Simulation summary

compound	symmetry	method	remark	result	experimental value
K2O8V3 fresnoite	-	DFT-r2SCAN	-	shear modulus 20 GPa; elastic modulus 51 GPa	-
β-AlGaO3	-	DFT-r2SCAN	-	shear modulus 96 GPa; elastic modulus 246 GPa	-
Ca3Bi2Te6	R-3m	DFT-HSE06	-	theoretical minimum direct band gap 1.59 eV; ρ 5.72 g cm⁻³; energy relative to competing phases 16 meV/atom	-
Cu2Nb2O7	C2/c	r²SCAN+U	-	theoretical electronic band gap 2.03 eV	-
wurtzite-derived N2SiZn	-	DFT-HSE06	-	mean atomic volume 10.3 A^3/atom	-
SeSiY2	I4_1/amd	Boltzmann equation in r²SCAN	without scattering by electrons; metallic, and in good metals electrons carry most of the heat; the lattice part leaves out scattering by electrons, so may be too high	ratio of κ_L in the most conductive direction to that in the least conductive at 300 K (Boltzmann transport, r²SCAN) 1.16; minimum over directions of the r2SCAN lattice thermal conductivity (LTC) at 300 K 19.52 W/m·K; r2SCAN BTE lattice thermal conductivity at 300 K, averaged over x, y and z 21.56 W/m·K	-
Hf2ZrGeO8	I-42m	DFT-r2SCAN	-	bulk elastic modulus 224 GPa	-
B6LaMnO18Sr6	P-1	r²SCAN+U	-	MFP above which phonons contribute half of κ_L at 300 K from the Boltzmann transport equation with r²SCAN+U 12.8 nm; four-phonon scattering fraction for heat-carrying modes at 300 K from the Boltzmann transport equation with r2SCAN+U 13.0 %	-
monoclinic LaTaO4	P21/c	DFT-HSE06	-	high-frequency dielectric constant 4.38; lowest optical phonon frequency at Γ 41 cm-1; max. Gamma-point phonon frequency (incl. LO/TO splitting) 880 cm-1	electronic permittivity 4.63 (monoclinic P21/c, ceramic, 300 K, infrared reflectivity fit)
OSc4	Cmce	DFT-PBEsol	-	bulk elastic modulus 77 GPa	-
PrNi2Bi2	P4/nmm	r²SCAN+rVV10	-	ρ 10.47 g cm⁻³; N(E_F) 0.42 per eV per atom	-
AsCaHMgO5	P2_12_12_1	DFT-r2SCAN	-	mean atomic volume 11.0 A^3/atom	-